Simulation summary

Crystal; Symmetry; System; Theory; Remark; Result; experiment
SiC; P63mc; +1.6% biaxial strain in the (0001) plane, other dimensions held; HSE06@PBE; -; theoretical band gap 2.86 eV; unstrained SiC (4H, P63mc): band gap = 3.2 eV (300 K)
ordered AlTe0.25S0.25Se0.5; -; atomically thin sheet; PBEsol; -; theoretical band gap 1.41 eV; -
BaAgAs; P6_3/mmc; +1.5% [0001] uniaxial strain; PBE; -; "ΔE vs. the undeformed cell 1.004 meV atom⁻¹; σ_uniaxial (tensile > 0) 0.834 GPa"; -
Zn3SSe2; P-3m1; -; r²SCAN; -; "theoretical density 5.970 g/cc; nearest-neighbor distance averaged over all atoms 2.603 Å; unit cell dimension a 3.695 Å; c lattice constant 9.084 Å; Zn-site bond length averaged over the 6 nearest neighbours 2.616 Å"; -
4H-germanium; -; -2% (0001) biaxial strain; PBEsol; -; "unit cell dimension a 3.937 Å; c lattice constant 13.25 Å; theoretical density 5.426 g/cc; nearest-neighbor distance averaged over all atoms 2.428 Å; minimum first-shell coordination distance d_min of Ge 2.428 Å; longest Ge–X distance (X = first-shell neighbor) 2.470 Å"; "unstrained Ge (4-layer polytype, P63/mmc): a = 3.99, c = 13.107 Å (powder X-ray diffraction refinement); unstrained Ge (fcc, Fd-3m): density = 5.32 g/cm³ (293 K)"
CuAlAs2P2; C2; -1.5% biaxial strain in the (001) plane; PBEsol; -; theoretical band gap 0.99 eV; -
Zn4ZrSb2As2; P4/mmm; under biaxial strain of +3% in the (001) plane, other dimensions fixed; PBEsol; -; theoretical band gap 0.00 eV; -
Ba2BiTaO6; P4/mmm; -; PBEsol; -; ΔE_f -2.62 eV/atom; -
ordered In0.4Ga0.4Al0.2Sb; R3m; -; PET-OMat-S (machine-learned potential); -; mean atomic volume 32.7 Å3/atom; -
Sr2NbZrO6; P4/mmm; -; PBEsol; -; mean atomic volume 13.5 Å3/atom; -
LaPd3B; Pm-3m; under 4 GPa pressure; LAK; -; mean atomic volume 17.4 Å3/atom; LaPd3B (Pm-3m) at ambient pressure: volume = 15.13 Å³/atom (diffraction)
GePb3; P-4m2; under 2 GPa pressure; PBE; doubtful; average electron speed at the Fermi level 5.840 10⁵ m/s; -
Ti3NbO8; P2/m; -; PW91; doubtful; electronic DOS in a window of about ±0.4 eV centered on the Fermi energy 0.339 states/eV per atom; -
TaMoN2; P-6m2; under 4 GPa pressure; PBE; -; "unit cell dimension a 2.902 Å; c lattice constant 11.35 Å; theoretical density 12.23 g/cc; nearest-neighbor distance averaged over all atoms 2.188 Å; minimum first-shell coordination distance d_min of Ta 2.201 Å; longest Ta–X distance (X = first-shell neighbor) 2.225 Å"; -
zirconium ditelluride; P-3m1; +2% (0001) biaxial strain; LDA; -; "electronic DOS in a window of about ±0.2 eV centered on the Fermi energy 0.294 states/eV per atom; average electron speed at the Fermi level 4.698 10⁵ m/s; ΔE vs. the undeformed cell 6.229 meV atom⁻¹; average in-plane stress (tensile positive) 1.751 GPa"; -
SrNi2Al2O6; I4/mcm; -; r²SCAN; -; magnetization M 0.00 μB per atom; -
Ti2Nb3N5; R-3m; -; PBE; -; mean atomic volume 10.3 Å3/atom; -
ordered W0.5Mo0.5SSe; Cm; -; PBE+D3(BJ); doubtful; CBM effective mass 0.59 mₑ; -
BaAg2Se2; P-3m1; in the BaAg2S2 lattice; PBE; -; theoretical lowest direct bandgap 0.596 eV; -
h-boron nitride; P6_3/mmc; -2% [11-20] uniaxial strain; rev-vdW-DF2; -; "ΔE vs. the undeformed cell 9.706 meV atom⁻¹; σ_uniaxial (tensile > 0) -17.47 GPa"; -
AlB2-type scandium diboride; -; -; PBE; -; mean atomic volume 10.1 Å3/atom; volume = 10.08 Å³/atom (diffraction)
chromium disilicide; P6_422; +1.2% [0001] uniaxial strain; GW (G0W0 from PBE); -; theoretical band gap 0.53 eV; unstrained CrSi2 (P6222): band gap = 0.3 eV (approximate value)
BaPbHf2O6; P4/mmm; -; HSE06; -; theoretical band gap 4.76 eV; -
InGa5As3Sb3; Cm; shear strain of +6.75% between the [100] and [010] directions; HSE03; doubtful: the step to a band edge, which was taken from another method's bands, may not hold here; theoretical band gap 0.00 eV; -
Li3V3NbO8; C2/m; -1.5% biaxial strain in the (001) plane; PBE; -; "electronic DOS in a window of about ±0.4 eV centered on the Fermi energy 0.416 states/eV per atom; spin polarization ratio near the Fermi energy 14.27 %; maximum spin magnetic moment on a single atom 1.494 Bohr magnetons"; -
ordered Hf0.5Zr0.5O2; Pc; -0.8% (001) biaxial strain; PBEsol; -; lowest optical phonon frequency at Γ (imaginary shown as negative) 130.2 1/cm; -
CoZnO2; P3m1; under biaxial strain of -3% in the (0001) plane, other dimensions fixed; LDA; "not the ground state; doubtful: the average over energy may be far from the value at the Fermi level itself, and can even change the other way"; electronic DOS in a window of about ±0.2 eV centered on the Fermi energy 0.510 states/eV per atom; -
ordered Ti0.5Hf0.5Si0.5Ge0.5; Pmm2; -; PBEsol; -; mean atomic volume 16.3 Å3/atom; -
ordered HgSe0.5Te0.5; R3m; -; r²SCAN; without LO-TO splitting; top zone-centre optical mode 158 1/cm; -
ordered GaSe0.5S0.5; P-6m2; -; GLLB-SC; -; CBM effective mass 0.19 mₑ; -
Li2FeNiO4; I-4m2; -1.6% (110) biaxial strain; PBEsol; doubtful; electronic DOS in a window of about ±0.2 eV centered on the Fermi energy 0.619 states/eV per atom; -
Pb2HfNbO6; P4/mmm; -0.75% (001) biaxial strain; PET-MAD-S 1.6 (machine-learned potential); -; mean atomic volume 13.6 Å3/atom; -